crystal, symmetry, system, experimental value, method, result
Nb5Ba2O9, "P4/mmm, #123", beryllium at an interstitial site, -, DFT-r2SCAN, Eb of one added Be atom -2.38 eV; lattice volume expansion due to a single beryllium interstitial 8.8 Å^3; Δμ_tot of the cell upon incorporation of a single Be atom 0.00 Bohr magnetons
Ca2Nb5O9, P4/mmm, (100) surface, -, DFT-r2SCAN, surface formation energy 1.22 J/m2
SnGe4O9, C2, -, -, DFT-HSE06, calculated minimum direct band gap 4.76 eV; calculated band gap with SOC 4.63 eV
hcp Tb, P63/mmc, (0001) surface, Tb (P63/mmc): work function = 3 eV (quoted in a compiled table of the elements' work functions), r2SCAN+D4, vacuum work function 3.29 eV
Ti2NiO5(110), "Cmcm, #63", -, -, DFT-r2SCAN, CO adsorption energy (r2SCAN) -0.643 eV
Ta3NaN5(010), "Cmcm, #63", -, -, DFT-r2SCAN, vacuum work function 2.04 eV
CoLa3Ge3, "Imm2, #44", -, -, DFT-r2SCAN, V/N 24.8 Å³/atom
zinc blende AlP, "F-43m, #216", carriers: holes, -, "HSE06 with spin-orbit coupling where it matters, at 300 K", HSE06 density-of-states hole mass mdh 1.58 m0
Pb3(BO3)2, C2/m, -, -, G0W0 from r2SCAN, calculated QP gap at the G0W0 level 4.36 eV
zircon-type TaBO4, -, -, -, DFT-r2SCAN, mean longitudinal optical phonon energy ħω_LO 95 meV
Cs12Pb11CrBr24Cl12, P-1, -, -, DFT-r2SCAN, shear modulus 8 GPa; modulus of elasticity in tension 20 GPa
CuAu-type In0.5Ga0.5P, -, -, "In0.5Ga0.5P (alloy, F-43m): band gap = 1.9 eV (298 K, direct, disordered, lattice-matched to GaAs, spectroscopic ellipsometry)", G0W0 from r2SCAN, calculated QP gap at the G0W0 level 1.90 eV
La2S3, "Pnma, #62", -, La2S3 (phase not stated): band gap = 2.91 eV, HSE06+D3, calculated band gap Eg 1.61 eV
TaKO3, "Pnma, #62", -, "TaKO3 (Pm-3m): smallest direct gap = 4.35 eV (single crystal, spectroscopic ellipsometry), band gap = 3.6 eV (powder, diffuse reflectance absorption spectroscopy)", DFT-HSE06, calculated minimum direct band gap 3.32 eV; calculated band gap with SOC 3.31 eV
NiAs-type MgTe, P63/mmc, -, "MgTe (F-43m): band gap = 3.5 eV (quoted in the Experimental column of Table 1), band gap = 3.6 eV", DFT-HSE06, calculated minimum direct band gap 2.82 eV; calculated band gap with SOC 1.25 eV
TiBaGeSi2O9, "Ama2, #40", "neutral oxygen monovacancy, O-rich chemical potentials", -, DFT-r2SCAN, E_f 3.59 eV